| Formula | Space group | System | Method | Remark | Result | expt. |
|---|---|---|---|---|---|---|
| Li2ZnGeTe4 | I-42m | - | DFT (r2SCAN) | - | unit-cell edge length a 6.052 Å; c-axis lattice parameter 12.89 Å; calculated density 4.658 g/cm3; mean NN distance 2.645 Å; average distance from Li to its 4 nearest neighbors 2.714 Å | - |
| Zr$_{2}$ZnSi | P4/mmm, #123 | - | DFT-PBEsol | - | DOS within ~0.2 eV of E$_{F}$ 0.777 states/eV per atom; avg. Fermi velocity v$_{F}$ 4.102 10⁵ m/s; elastic modulus C$_{11}$ 160.0 GPa; elastic modulus C$_{12}$ 102.7 GPa; elastic modulus C$_{13}$ 92.77 GPa; elastic modulus C$_{33}$ 168.4 GPa | - |
| Ba$_{3}$Lu$_{4}$O$_{9}$ | R32, #155 | - | DFT-PBEsol | - | volume per atom 15.9 Å³/atom | Ba3Lu4O9 (R3): volume = 16.24 Å³/atom (diffraction) |
| TiMo$_{3}$CN$_{3}$ | P3m1, #156 | - | r²SCAN+SOC | doubtful: the average over energy may be far from the value at the Fermi level itself, and can even change the other way | DOS within ~0.2 eV of E$_{F}$ 0.410 states/eV per atom | - |
| Pt$_{3}$TeS$_{2}$Se$_{3}$ | Cm, #8 | uniaxial strain ∥ [010]: -1% | r²SCAN+rVV10 | - | volume per atom 21.3 Å³/atom | - |
| Tl$_{2}$HSBr | P2$_{1}$/m, #11 | - | hybrid DFT (HSE06) | - | calculated energy gap 2.44 eV | - |
| Zr4PdAg3 | P4/mmm | - | hybrid DFT (HSE06) | doubtful: it includes the strain energy of another functional's geometry | enthalpy of formation -0.11 eV atom⁻¹ | - |
| HfSe$_{2}$BrCl | P1, #1 | - | r²SCAN+D3(BJ) | - | volume per atom 26.6 Å³/atom | - |
| Mg$_{3}$Rh$_{4}$Al | P4/mmm, #123 | - | PET-OMat-S (machine-learned potential) | - | Hill shear modulus 68.20 GPa; aggregate Young's modulus Y (VRH) 173.3 GPa; elastic modulus C$_{11}$ 211.7 GPa; elastic modulus C$_{12}$ 86.65 GPa; elastic modulus C$_{13}$ 89.95 GPa; elastic modulus C$_{33}$ 180.3 GPa | - |
| LaZn3 | P63/mmc | - | optB88-vdW | - | volume per atom 21.4 Å³/atom | - |
| NbNi$_{2}$ | P6/mmm, #191 | - | MACE-MPA-0 (machine-learned potential) | without LO-TO splitting | maximum zone-center phonon frequency (no LO-TO splitting) 236 1/cm | - |
| LiNi$_{2}$AsP | Cmcm, #63 | - | DFT (r2SCAN) | - | volume per atom 13.9 Å³/atom | - |
| As$_{2}$Se$_{5}$ | Fdd2, #43 | - | DFT (r2SCAN) | - | enthalpy of formation -0.07 eV atom⁻¹ | - |
| K$_{4}$PdPtS$_{4}$ | Cm, #8 | - | PET-OMAD-S (machine-learned potential) | - | bulk modulus B$_{0}$ 35 GPa | - |
| IrPtSn$_{4}$ | P4/mmm, #123 | biaxial ε$_{∥}$ = -0.8%, (001) plane | DFT (r2SCAN) | without LO-TO splitting | maximum zone-center phonon frequency (no LO-TO splitting) 185 1/cm | - |
| BaPdZn$_{2}$Si | I4mm, #107 | - | AM05 | - | volume per atom 20.0 Å³/atom | - |